Simulation summary

Task: estimate the DFT-r2SCAN result for Sc₃Mg₂Pd₃ in No. 193.
Answer: formation energy per atom -0.70 eV/atom

Q: What does rev-vdW-DF2 give for CO₂ in No. 136?
A: The volume per atom is 14.8 Å³ per atom.
When CO2 (Pa-3) is measured, the volume is 14.82 Å³/atom (150 K, diffraction).